| Compound | Space group | Case | Method | V/N [A^3/atom] | expt. |
|---|---|---|---|---|---|
| GeSi6 | R3m | - | MACE-MPA-0 (machine-learned potential) | 20.8 | - |
| Sr2TiRuO6 | I4/m | +1% biaxial strain in the (100) plane | MACE-MPA-0 (machine-learned potential) | 12.6 | - |
| NaNbN2 | R-3m | (0001)-plane biaxial strain: +3% | PET-MAD-S 1.6 (machine-learned potential) | 12.4 | - |
| ScAlO3 | R3m | uniaxially strained by +2% along [11-20] | rev-vdW-DF2 | 10.6 | unstrained ScAlO3 (Pnma): volume 9.30 Å³/atom (293 K, diffraction) |